First-principles data

Calculations on X2-Y2SiO5 [C2/c] (+2% biaxial strain in the (001) plane) with SevenNet-l3i5 (machine-learned potential) yield a volume per atom of 14.2 Å³/atom. As measured, unstrained Y2SiO5 (C2/c) has a volume of 13.32 Å³/atom (diffraction). Calculations on Ba₃In₂Se₆ [I4/mmm, tetragonal] with HSE06 yield a calculated band-gap energy of 0.00 eV. With SCAN+rVV10, we obtain for UAgAl [P63/mmc] a density of states within about 0.2 eV of the Fermi energy of 1.061 states/eV per atom, a spin polarization around the Fermi energy of 59.24 % and a highest spin magnetic moment among all atomic sites of 2.963 Bohr magnetons. With PBEsol, we obtain for Zn₄SiGe₃As₈ [C2, monoclinic] a density of states within about 0.4 eV of the Fermi energy of 0.119 states/eV per atom. Calculations on SiPd2 [I4/mmm] with rMGGAC yield a density of states within about 0.4 eV of the Fermi energy of 0.318 states/eV per atom. Calculations on TiIr [Pm-3m] (at 4 GPa) with AM05 yield a volume per atom of 14.4 Å³/atom. When TiIr (P4/mmm) at ambient pressure is measured, the volume is 14.74 Å³/atom (diffraction). Calculations on In₃B₂P₅ [P4/mmm, tetragonal] with HSE06 yield a calculated band-gap energy of 0.00 eV. With SevenNet-0 (machine-learned potential), we obtain for MgBeZn₄Se₆ [P3m1, trigonal] a G_VRH of 22.86 GPa, a Young's modulus (Voigt–Reuss–Hill average) of 60.72 GPa, a C11 of 94.17 GPa, a C12 of 44.26 GPa, a C13 of 37.07 GPa and a C33 of 104.1 GPa. With r2SCAN+rVV10, we obtain for Al₄N₂PSb [R3m, rhombohedral] a density of states within about 0.2 eV of the Fermi energy of 0.172 states/eV per atom. Calculations on sodium aurate (NaAuO₂) [C2/m, monoclinic] with r²SCAN yield a heat of formation of -0.93 eV atom⁻¹. Calculations on Zr8Rh [I4/mmm] with PBEsol yield a volume per atom of 20.8 Å³/atom. With AM05+U, we obtain for Ba₂PdO₂F₂ [I4/mmm, tetragonal] a calculated band-gap energy of 0.00 eV.